DFT results

C₂₃H₁₂F₃NO₆S₄ in P1̄, triclinic by rVV10 → atomic volume 11.1 Å³ per atom [expt.: volume = 12.19 Å³/atom (300 K, diffraction)]
Al₅Ti₄Ru in P4/mmm, tetragonal by PBEsol → atomic volume 15.4 Å³ per atom
alpha-ZrSi by MACE-MPA-0 (machine-learned potential) → atomic volume 17.6 Å³ per atom [expt.: volume = 17.41 Å³/atom (diffraction)]
Sn₂Zr₂S₅Se₃ in P3m1, trigonal, under 2 GPa by rev-vdW-DF2 → atomic volume 22.5 Å³ per atom
WMo₃Te₈ in Imm2, orthorhombic, (010) in-plane biaxial strain of +0.75% by r²SCAN+rVV10 → atomic volume 26.1 Å³ per atom
ZrSn₃O in Pm3̄m, cubic by r²SCAN+rVV10 → atomic volume 20.0 Å³ per atom
AuCoRh₂Mg₄ in R3̄m, rhombohedral by PBEsol → atomic volume 14.8 Å³ per atom
Li3CrH6 in C2/m by PBEsol → atomic volume 8.0 Å³ per atom